r2SCAN+U gives Bi4Ti3O12 in I-43d a highest zone-centre vibrational wavenumber excluding the longitudinal-optical (LO) shift of 825 cm⁻¹, an IR intensity ratio I$_{max}$/ΣI of 59 %, an IR intensity of the strongest mode of 13921 km/mol per formula unit, a total IR intensity per unit volume of 74.88 km/mol per Å³ and a position of the strongest IR band of 661 cm⁻¹.
r2SCAN meta-GGA predicts that Y$_2$Mg$_{17}$ in No. 166 has a highest zone-centre vibrational wavenumber excluding the longitudinal-optical (LO) shift of 346 cm⁻¹, a min. optical phonon freq. of 68 cm⁻¹ and a frequency of Y vibrating in phase with its periodic images of 90 cm⁻¹.
r2SCAN+rVV10 gives K2OsF6 in P-3m1 a highest zone-centre vibrational wavenumber excluding the longitudinal-optical (LO) shift of 622 cm⁻¹, a position of the strongest IR band of 549 cm⁻¹, an IR intensity ratio I$_{max}$/ΣI of 52 %, an IR intensity of the strongest mode of 869 km/mol per formula unit and a total IR intensity per unit volume of 13.03 km/mol per Å³.
r2SCAN+U gives CuZn4O5 in I-4 a highest zone-centre vibrational wavenumber excluding the longitudinal-optical (LO) shift of 554 cm⁻¹, an IR intensity ratio I$_{max}$/ΣI of 50 %, an IR intensity of the strongest mode of 2878 km/mol per formula unit, a total IR intensity per unit volume of 49.43 km/mol per Å³ and a position of the strongest IR band of 370 cm⁻¹.
r2SCAN+U predicts that delafossite CuRhO$_2$ in No. 166 has a highest zone-centre vibrational wavenumber excluding the longitudinal-optical (LO) shift of 686 cm⁻¹, an IR intensity ratio I$_{max}$/ΣI of 79 %, an IR intensity of the strongest mode of 1198 km/mol per formula unit, a total IR intensity per unit volume of 32.46 km/mol per Å³ and a position of the strongest IR band of 567 cm⁻¹.
r2SCAN+U predicts that Cu$_4$GeO$_4$ in No. 137 has a highest zone-centre vibrational wavenumber excluding the longitudinal-optical (LO) shift of 789 cm⁻¹, an IR intensity ratio I$_{max}$/ΣI of 32 %, an IR intensity of the strongest mode of 755 km/mol per formula unit and a total IR intensity per unit volume of 16.27 km/mol per Å³.
r2SCAN meta-GGA predicts that BaAg$_8$ in No. 65 has a highest zone-centre vibrational wavenumber excluding the longitudinal-optical (LO) shift of 162 cm⁻¹, a min. optical phonon freq. of 34 cm⁻¹ and a frequency of Ba vibrating in phase with its periodic images of 59 cm⁻¹.
r2SCAN+rVV10 predicts that LaSc$_2$Te$_4$ in No. 63 has a highest zone-centre vibrational wavenumber excluding the longitudinal-optical (LO) shift of 224 cm⁻¹ and a min. optical phonon freq. of -27 cm⁻¹.
r2SCAN meta-GGA predicts that AlSbO$_3$ in No. 148 has a highest zone-centre vibrational wavenumber excluding the longitudinal-optical (LO) shift of 782 cm⁻¹, a Raman shift of the strongest line from 120 to 400 cm⁻¹ of 199 cm⁻¹, a differential Raman cross-section per unit volume of the most intense peak between 120 and 400 cm⁻¹ of 174.8 10⁻⁹ per cm and steradian, an integrated intensity of the strongest Raman peak between 120 and 400 cm⁻¹ relative to the whole spectrum of 23 % and a total Raman dS/dΩ (non-LO modes, 120–400 cm⁻¹) of 287.7 10⁻⁹ per cm and steradian.
r2SCAN meta-GGA predicts that NaPd$_3$Hg$_5$ in No. 129 has a highest zone-centre vibrational wavenumber excluding the longitudinal-optical (LO) shift of 149 cm⁻¹, a min. optical phonon freq. of 20 cm⁻¹ and a frequency of Na vibrating in phase with its periodic images of 134 cm⁻¹.
r2SCAN meta-GGA predicts that orthorhombic BaNi$_2$P$_4$ has a highest zone-centre vibrational wavenumber excluding the longitudinal-optical (LO) shift of 460 cm⁻¹, a min. optical phonon freq. of 85 cm⁻¹ and a frequency of Ba vibrating in phase with its periodic images of 93 cm⁻¹.
r2SCAN+U gives MnRh2O4 in Fd-3m a highest zone-centre vibrational wavenumber excluding the longitudinal-optical (LO) shift of 602 cm⁻¹.
r2SCAN+rVV10 gives KOsCl$_6$ in No. 148 a highest zone-centre vibrational wavenumber excluding the longitudinal-optical (LO) shift of 379 cm⁻¹, a position of the strongest IR band of 317 cm⁻¹, an IR intensity ratio I$_{max}$/ΣI of 54 %, an IR intensity of the strongest mode of 786 km/mol per formula unit and a total IR intensity per unit volume of 7.32 km/mol per Å³.
r2SCAN meta-GGA gives Pa$_2$FeB$_{10}$ in No. 55 a highest zone-centre vibrational wavenumber excluding the longitudinal-optical (LO) shift of 1265 cm⁻¹, a min. optical phonon freq. of 75 cm⁻¹ and an rms vibrational wavenumber of 633 cm⁻¹.
r2SCAN meta-GGA predicts that TlI-type AgCl in No. 63 has a highest zone-centre vibrational wavenumber excluding the longitudinal-optical (LO) shift of 181 cm⁻¹, an IR intensity ratio I$_{max}$/ΣI of 39 %, an IR intensity of the strongest mode of 86 km/mol per formula unit, a total IR intensity per unit volume of 5.39 km/mol per Å³ and a position of the strongest IR band of 134 cm⁻¹. In experiments on AgCl (Fm-3m), the highest zone-centre phonon is 105 cm⁻¹ (290 K, far-infrared reflection).